First-principles data

monoclinic GaCuSe2 (Pm) (at 0.5 GPa) was studied in r²SCAN+D3(BJ), where its mean atomic volume equals 20.8 Å³/atom. As measured, GaCuSe2 (I-42d) at ambient pressure has a volume of 21.76 Å³/atom (293 K, diffraction).

Within LAK, HgTe (P63/mmc) is found to have a mean atomic volume of 31.6 Å³/atom. In the lab, HgTe (F-43m) shows a volume of 33.85 Å³/atom (diffraction).